{"compound": "the aqueous oxidation of the Ge-Si bond of GeF3-SiH3 (a cluster model of SiGe) by H2O2", "system": "3 further explicit waters, etchant at 1 mol/L, multistep oxidation", "method": "r2SCAN-D4/SMD//B3LYP-D4", "remark": "this method missed its lab check; the change with temperature is unreliable; another path, with a much lower barrier, may be taken instead; ωB97M-V's barriers for Ge and SiGe are far above those from measured etch rates", "log10 of the Eyring rate per bond in s⁻¹ (80 °C, 1 mol/L of etchant)": 7.4}
{"compound": "GaN(0001), with three F for every four top Ga atoms", "system": "etch step *GaF2 + *N + HF(g) + HF(g) → *GaF2-F + *N-H + HF(g) (HF splitting its H-F bond over GaF2 and N, with a second HF as the proton's relay), 1.05 nm² cell", "method": "HSE06-D3(BJ)//r2SCAN+rVV10", "remark": "not checked against measurements; the polar slab has an unscreened field", "co-adsorption energy of both molecules before reaction (negative if bound) [eV]": -2.21}
{"compound": "Ru(cymene)(tmm) adsorbed on Ru(0001) precovered with 5.0 H per nm²", "system": "1.59 nm² cell, cymene: p-cymene, tmm: trimethylenemethane", "method": "rev-vdW-DF2", "remark": "the search may have missed a lower arrangement of the layer", "shortest bond from adsorbate C to surface Ru [Å]": 2.32, "shortest bond from adsorbate H to surface Ru [Å]": 1.90, "longest Ru-C bond length within the adsorbate [Å]": 2.32, "longest C-C bond length within the adsorbate [Å]": 1.53, "C-H bond length within the adsorbate [Å]": 1.15}
{"compound": "methylated amorphous SiO2 as a model for SiOCH, with 2.8 Si–CH3 nm⁻² and 1.4 OH nm⁻²", "system": "reaction O-H* + SiMe3(NHSiMe3) → O-SiMe3* + SiMe3(NH2) (SiMe3(NHSiMe3) = hexamethyldisilazane), 1.45 nm² cell", "method": "ωB97M-V//r2SCAN+rVV10", "remark": "not checked against measurements; one patch of a glass that a learned potential made; the slab may have a lower form", "reaction energy (from the separated reactants to the adsorbed products) [eV]": -1.34, "reaction energy (from the separated reactants to the separated products) [eV]": -0.84, "desorption energy of the gaseous product [eV]": 0.50}
{"compound": "rocksalt HfN", "method": "r²SCAN", "lattice constant a [Å]": 4.525, "measured": "a = 4.525 Å"}
{"compound": "In-Zn-O in the amorphous phase (In:Zn at. ratio 2:1)", "system": "O vacancy holding one H (charge 0; as H on metal; the missing O was bonded to 4 In; nearest metals In at 2.0 Å, In at 2.2 Å, In at 2.2 Å, In at 2.7 Å and Zn at 3.6 Å)", "method": "HSE", "remark": "not checked against measurements; a learned potential made the glass; it may ionize in a larger cell", "energy relative to the mean of the two neighbouring charge states (positive if this form is never stable) [eV]": 0.96}
{"compound": "rutile SnO2", "space_group": "P4_2/mnm", "system": "O vacancy (V_O), charge +1, spin 1/2, about C2v symmetry, nucleus: Sn with 6 O at 2.05 to 2.09 Å, 3.7 Å from the atom with the most spin, mean of 4 alike", "method": "PBEsol on HSE06 geometries", "remark": "the isotropic part lacks core polarization", "isotropic ¹¹⁹Sn hyperfine coupling a [MHz]": -359, "axial ¹¹⁹Sn hyperfine coupling b (A∥ = a + 2b) [MHz]": -2.90}
{"compound": "clean Si-Co-Si trilayer-terminated CoSi2(111)", "system": "surface Co atom (bonded to H and 7 Si; 0.6 Å below the adsorbate-free surface's top heavy atom) beside reacted B2H6 (split into B2H5 (on Co and Si) and H (on Co)), coverage 0.91 per nm²", "method": "RPBE ΔSCF on r2SCAN+rVV10 geometries", "remark": "its lab check passed, but had no case like this; other products may be lower", "core-level Co 2p3/2 binding-energy shift (relative to the substrate's own line) [eV]": -0.05}
{"compound": "hexagonal La2O3", "space_group": "P-3m1", "system": "C dopant on a La site (C_La), charge +3, spin 1, about C1 symmetry, nucleus: La with 7 O at 2.35 to 2.77 Å, 2.77 Å from the atom with the most spin", "method": "PBEsol on HSE06 geometries", "remark": "a lower, rearranged state exists; not fully relaxed", "net spin on the atom (in its Voronoi cell) [electrons]": -0.009}
{"compound": "lone Cu adatom on Cu(111) capped with one pseudomorphic Ru monolayer", "method": "r2SCAN+rVV10", "remark": "this method missed its lab check on metal adatoms; the adatom is metastable, as it's lower once it enters or rearranges the surface; the adatom is partly embedded, or the surface buckles under it; the slab's magnetism may be an artefact; the added element's arrangement is assumed", "adsorption energy from the free atom (negative if bound) [eV]": -4.713}
{"compound": "4H-SiC", "space_group": "P63mc", "system": "P on C's site next to interstitial H, 4H polytype, charge +1, spin 1/2, on the hexagonal site of C, about Cs symmetry, nucleus: C with 4 Si at 1.85 to 1.89 Å, 3.69 Å from the atom with the most spin", "method": "HSE", "remark": "this charge is never the stable one", "isotropic ¹³C hyperfine coupling a [MHz]": 28.2, "axial ¹³C hyperfine coupling b (A∥ = a + 2b) [MHz]": 3.19, "net spin on the atom (in its Voronoi cell) [electrons]": 0.033, "net s spin on the atom (in its PAW sphere) [electrons]": 0.004, "net p spin on the atom (in its PAW sphere) [electrons]": 0.017}
{"compound": "Hg + Bi system (two neutral atoms in free space)", "system": "lowest electronic state found, spin-unrestricted", "method": "scalar-relativistic r2SCAN", "expectation value of S² (1.6 Å apart)": 0.75, "expectation value of S² (1.8 Å apart)": 0.75, "expectation value of S² (2 Å apart)": 0.75, "expectation value of S² (2.2 Å apart)": 0.76, "expectation value of S² (2.4 Å apart)": 3.76, "expectation value of S² (2.6 Å apart)": 3.77}
{"compound": "C", "space_group": "Fd-3m", "system": "substitutional Cu impurity (Cu_C), charge -2, spin 1/2, about Cs symmetry", "method": "PBEsol on HSE06 geometries", "net spin on all the C atoms [electrons]": 0.67, "net spin on all the Cu atoms [electrons]": 0.33}
{"compound": "Si-I", "system": "H hopping between interstitial positions, path: the lowest for long-range travel, charge +1", "method": "r²SCAN", "remark": "this method missed its lab check", "migration volume (positive if pressure raises the barrier) [Å³]": -5.2, "slope of the migration barrier with tensile biaxial strain in the (001) plane (minimum over orientations) [meV/%]": 32, "slope of the migration barrier with tensile biaxial strain in the (001) plane (maximum over orientations) [meV/%]": 44, "slope of the migration barrier with tensile strain under uniaxial stress along [110] (minimum over orientations) [meV/%]": 3, "slope of the migration barrier with tensile strain under uniaxial stress along [110] (maximum over orientations) [meV/%]": 27}
{"compound": "Si2 W1", "space_group": "I4/mmm", "system": "neutral W vacancy (V_W)", "method": "optB86b-vdW on r2SCAN geometries", "remark": "not checked against measurements; may not be converged with the cell's size", "formation energy (against bulk W) [eV]": 2.93}
{"compound": "HfO2 in the polar orthorhombic Pca2_1 phase", "system": "(111) film at -1% biaxial strain, single domain, axis 1 the long one and 3 along the polarization as counted from fluorite", "method": "GGA-PBEsol", "remark": "not checked against measurements", "piezoelectric constant e33 [C/m²]": -1.47, "piezoelectric constant e31 [C/m²]": -1.32, "piezoelectric constant e32 [C/m²]": -1.41, "piezoelectric constant e15 [C/m²]": -0.17, "piezoelectric constant e24 [C/m²]": 0.70}